B20 MnSi (P213), +0.5% biaxial strain in the (001) plane / GGA-PBEsol / net spin moment 0.5 μB/atom; vs lab value: unstrained MnSi (cubic B20, P213): saturation moment per atom = 0.2 μB (single crystal, SQUID magnetometry)
VFeP2S6 (C2), P = 3 GPa / HSE / net spin moment 0.1 μB/atom
InN (indium nitride) (P-6m2) / PW91 / calculated energy gap 0.0 eV; vs lab value: InN (P63mc): band gap = 0.7 eV (approximate)
CdZn3S3Se (P3m1), (0001) biaxial strain, ε = +1.5% / PET-OMat-S (machine-learned potential) / V/N 23 Å³/atom
SnSeTe, sheet, on the lattice of WSeTe / WC (remark: doubtful) / work function 5.4 eV
PbSnI4 (lead tin iodide) (R-3m), (0001) biaxial strain, ε = +1.5% / optB88-vdW / V/N 44 Å³/atom
SiSn (P63mc) / PET-MAD-S 1.6 (machine-learned potential) / vt (polycrystal) 2.587 km/s / ΘD (elastic) 284.9 K
Cu2InAlO4 (copper indium aluminum oxide) (P2/m) / GGA-PBE / electron effective mass m* 0.55 mₑ
Ta3W3C5 (tantalum tungsten carbide) (Cm), with the lattice vectors of Hf3W3C5 / r²SCAN / average nearest-neighbour interatomic distance 2.144 Å / average of the 5 shortest interatomic distances from the Ta site 2.228 Å
Sn4S5Se3 (Cm), (001) biaxial strain, ε = -0.5% / GGA-PBEsol / first-shell Sn bond distance (max.) 2.703 Å / lattice strain Δd/d0 of the (001) planes 0.220 %
MgZnO2 (magnesium zinc oxide) (P-4m2), P = 10 GPa / PBE+D3(BJ)-ATM / calculated energy gap 2.2 eV; vs lab value: Mg0.5Zn0.5O (alloy): band gap = 4.5 eV (film)
Cs2ZnS2 (Ibam), +1.5% biaxial strain in the (001) plane / GGA-PBE / elastic strain energy 1.746 meV/atom / mean in-plane normal stress in the tension-positive convention 0.522 GPa
Cs2LiInCl6 (R-3m), +1.6% biaxial strain in the (0001) plane / GLLB-SC / calculated energy gap 6.0 eV
Sc-Fe-Mn-Sn compound ScFe3Mn3Sn6 (P6mm), (0001) biaxial strain, ε = -0.75% / SevenNet-0 (machine-learned potential) / elastic strain energy 1.083 meV/atom / mean in-plane normal stress in the tension-positive convention -1.338 GPa
CsPbClI2 (Pmmm) / GGA-PBEsol / unit-cell edge length a 4.548 Å / unit-cell edge length b 5.544 Å / lattice parameter c 8.362 Å / density 4.957 g/cm³ / average nearest-neighbour interatomic distance 3.209 Å
RuNiGe2 (ruthenium nickel germanide) (Pmc21) / PET-OMat-S (machine-learned potential) / softest optical mode frequency at q = 0 (negative if unstable) 97.92 1/cm
Pb3HgVP4 (lead mercury vanadium phosphide) (P-43m) / GGA-PBEsol / formation energy from the elements 0.2 eV/atom
KBa4P3O (I4/mcm) / SevenNet-0 (machine-learned potential) / elastic constant C44 9.68 GPa / ν_VRH 0.297 / speed of sound (longitudinal, polycrystalline) 3.281 km/s / vt (polycrystal) 1.763 km/s / ΘD (elastic) 188.0 K
ZrO2 (zirconium oxide) (P42/nmc) / r²SCAN / calculated energy gap 4.6 eV; vs lab value: band gap = 5.8 eV (tetragonal)
ScBN2 (R3) / PBE+D3(BJ) / V/N 12 Å³/atom
SnGe (tin germanide) (Pmma), sheared by +2.25% between the [100] and [010] axes / PBE+D3(BJ) / elastic strain energy 0.961 meV/atom / shear stress component 0.454 GPa
zincblende MgSe / PBE0 / calculated Eg (direct) 4.202 eV; vs lab value: band gap = 4.05 eV (zinc blende, 300 K)
PdNi3Si4 (Pm) / GGA-PBEsol / density 6.540 g/cm³ / average nearest-neighbour interatomic distance 2.298 Å / unit-cell edge length a 5.249 Å / unit-cell edge length b 3.353 Å / lattice parameter c 5.697 Å / β (conventional cell) 90.27 deg
PtPdGeSi (Pm) / r²SCAN+rVV10 (remark: doubtful: it includes the strain energy of another functional's geometry) / formation energy from the elements -0.5 eV/atom
rutile GeO2 (P42/mnm) / GGA-PBEsol (remark: without LO-TO splitting) / highest-frequency Γ mode without LO–TO splitting 817 1/cm; vs lab value: highest zone-centre phonon = 873 cm⁻¹ (rutile-type, 300 K, micro-Raman spectroscopy)
4H-SiC (P63mc), P63mc before relaxation / PBE+D3 / bulk modulus K 218 GPa; vs lab value: bulk modulus = 220 GPa (4H, 300 K, adiabatic, from measured elastic constants)
Nb2SSe2Te (P3m1), P3m1-type order, 27% pairs of dissimilar atoms / rev-vdW-DF2 / V/N 22 Å³/atom
Ba-In-Bi compound Ba2InBi (Amm2) / GGA-PBE / V/N 42 Å³/atom
Ba7Fe2Al2Si9 (barium iron aluminum silicide) (Fmm2) / GGA-PBE / unit-cell edge length a 10.34 Å / unit-cell edge length b 25.23 Å / lattice parameter c 8.406 Å
BiSbSe3 (Cc), (100) biaxial strain, ε = -2% / HSE06@PBE / calculated Eg (direct) 1.585 eV
β-Si3N4 (P63/m) / GGA-PBE (remark: doubtful: it includes the strain energy of another functional's geometry) / energy difference ΔE with respect to the P31c phase -0.03 meV/atom
Pb3Ag3AsP2 (P-6) / GGA-PBEsol / V/N 21 Å³/atom